Calculated properties

Sr-åkermanite (Sr2MgSi2O7) (space group P-421m, tetragonal), with r2SCAN cell and atomic positions by G0W0 from r2SCAN, plus r2SCAN's shift by spin-orbit coupling => theoretical E_gap 7.73 eV; vs lab value: optical gap = 7.29 eV (powder, 10 K, host exciton peak in synchrotron VUV excitation spectrum)
Sr(OH)2 (space group Pnma) by HSE06+D3 => theoretical E_gap 6.07 eV